Calculated properties

L12 ZrRh₃ by PBE -> bulk modulus 212 GPa
K3SbS4 (space group Cmc21) by r²SCANh (remark: without LO-TO splitting) -> highest zone-center phonon frequency 386 cm-1; vs experiment: highest zone-centre phonon = 390 cm⁻¹ (powder, Raman)
RbBa₂P₅O₁₅ (space group Pc, No. 7) by PBE+D3 -> volume 15.2 Å³/atom; vs experiment: volume = 14.94 Å³/atom (173 K, diffraction)
CsSCN (space group Pnma) by PBEsol -> bulk modulus 13 GPa; vs experiment: bulk modulus = 13.2 GPa (adiabatic)
BaV₂O₆·H₂O (space group P2₁2₁2₁, No. 19) by BEEF-vdW -> formation energy -2.26 eV/atom
CrAs (space group Pnma) by HSEsol -> bulk modulus 109 GPa
KNbO3 (space group Pm-3m) by revPBE+D3 -> lattice constant a 4.006 Å; vs experiment: a = 4.023 Å (cubic)
BaCuB₂O₅ (space group C2, No. 5) by r²SCAN+rVV10 -> formation energy -2.44 eV/atom
Cs₃Cu₂I₅ (space group Pnma, No. 62) by PBE0 -> calculated band gap 4.42 eV; vs experiment: band gap = 3.8 eV (single crystal)
SrBi2Nb2O9 (space group Cmc21) by B3LYP -> volume 14.6 Å³/atom; vs experiment: volume = 13.53 Å³/atom (diffraction)
IrSb3 (space group Im-3) by SCAN -> longitudinal speed of sound 4.71 km/s, transverse speed of sound 2.74 km/s, Debye temperature 309 K; vs experiment: longitudinal speed of sound = 4675 m/s (skutterudite, 298 K, ultrasonic), transverse speed of sound = 2717 m/s, or 2.717 km/s (skutterudite, 298 K, ultrasonic), Debye temperature = 303 K (skutterudite)
ZrAu2 (space group I4/mmm) by PET-OMat (a learned potential that was trained on PBE), at its own relaxed structure and not DFT's -> formation energy -0.62 eV/atom
Bi₄GeTe₇ (space group P3̄m1, No. 164), after r2SCAN+rVV10 structural relaxation by CAM-B3LYP -> calculated band gap 2.99 eV; vs experiment: band gap = 0.22 eV (0 K)
M'-type YTaO₄, at the r2SCAN geometry by DD-RSH-CAM with spin-orbit coupling -> calculated band gap 6.92 eV; vs experiment: optical gap = 5.1 eV (at an unstated temperature, from absorption and luminescence, on a powder)
KCu3S2 (space group C2/m) by revTPSS -> volume 17.4 Å³/atom; vs experiment: volume = 18.23 Å³/atom (diffraction)
orthorhombic AgNbO₃ (space group Pbcm, No. 57) by AM05 -> lattice constant a 5.543 Å, lattice constant b 5.622 Å, lattice constant c 15.508 Å; vs experiment: a = 5.546, b = 5.603, c = 15.636 Å (292 K, diffraction, on the paper's own axes)